Simulation summary

[LDA] cubic chromium disulfide (No. 227), started as Fd-3m: net magnetic moment = 0.7 μB/atom
[r²SCAN] orthorhombic InGaNSb (No. 26), -2% uniaxial strain along [001]: volume = 21 Å³/atom
[r²SCAN] trigonal Cd2STe (No. 156): volume = 30 Å³/atom
[AM05] Al4P3As (P-4m2): elastic Debye temperature = 486.6 K
[PBEsol] tetragonal HfZr2TiO8 (No. 111): lattice constant a = 5.046 Å, lattice constant c = 5.034 Å, density = 6.953 g/cm³, mean distance to the nearest neighbour = 1.989 Å, shortest distance from Zr to its first shell of neighbours = 2.097 Å, longest distance from Zr to its first shell of neighbours = 2.313 Å
[PET-OMat-S (machine-learned potential)] tetragonal Ce2Co2AlAs (No. 99): formation energy = -0.6 eV/atom
[PET-OMat-S (machine-learned potential)] orthorhombic LiZr2NiIn (No. 65): volume = 19 Å³/atom
[PBEsol] orthorhombic FePdNi2 (No. 25), +1.5% shear strain between [010] and [100]: mean distance to the nearest neighbour = 2.493 Å, shortest distance from Ni to its first shell of neighbours = 2.444 Å, longest distance from Ni to its first shell of neighbours = 2.672 Å
[PBEsol] orthorhombic W3Ti2Al4 (No. 21): volume = 15 Å³/atom
[GFN1-xTB (tight binding)] monoclinic Pb4CdSe3Te2 (No. 8) (remark: without LO-TO splitting): highest zone-center phonon frequency = 182 cm-1
[vdW-DF-cx] hexagonal germanium selenide (No. 194): volume = 23 Å³/atom; vs lab value: GeSe (Pnma): volume 22.91 Å³/atom (diffraction)
[MACE-MPA-0 (machine-learned potential)] trigonal PbTaAsO6 (No. 149): lowest optical phonon at the zone centre (negative if imaginary) = 65.74 cm⁻¹
[r²SCAN] monoclinic Zr2Ti2Pt3Si5 (No. 5): formation energy = -0.6 eV/atom
[HSE06@PBE] Bi2InSb3Se9, freestanding sheet: theoretical band gap = 1.1 eV
[PBE] tetragonal ScSr2VO6 (No. 123), at 2 GPa: density of states within about 0.2 eV of the Fermi level = 0.122 states/eV per atom
[MACE-MPA-0 (machine-learned potential)] tetragonal SrCaZr2O6 (No. 123): volume = 15 Å³/atom
[PBEsol] orthorhombic LiAlNb2O6 (No. 25), at 4 GPa: density of states within about 0.2 eV of the Fermi level = 0.410 states/eV per atom
[LDA] TiSiTe, freestanding sheet: density of states within about 0.2 eV of the Fermi level = 0.403 states/eV per atom
[LDA] orthorhombic AuAlSe2 (No. 31), +2.4% uniaxial strain along [100]: theoretical band gap = 0.4 eV
[BLYP] tetragonal SnWO5 (No. 107), at 3 GPa: volume = 19 Å³/atom
[MACE-MPA-0 (machine-learned potential)] KZn4BiO3 (P-6m2): elastic constant C44 = 15.37 GPa
[PBE0@PBE] tetragonal MgSn3O4 (No. 99): theoretical band gap = 2.3 eV
[PET-OMat-S (machine-learned potential)] Pd3Ag2Cu7 (P-4m2) (remark: without LO-TO splitting): highest zone-center phonon frequency = 223 cm-1
[r²SCAN] tetragonal perovskite SRO (No. 140), -1% biaxial strain in the (001) plane: density of states within about 0.2 eV of the Fermi level = 0.251 states/eV per atom, spin polarisation near the Fermi level = -86.24 %, largest spin moment on one atom = 1.430 μB, energy relative to the unstrained cell = 2.814 meV/atom, mean in-plane stress, positive in tension = -3.315 GPa; vs lab value: unstrained SrRuO3 (perovskite, Pnma): ordered moment 1.4 μB (for Ru, neutron diffraction)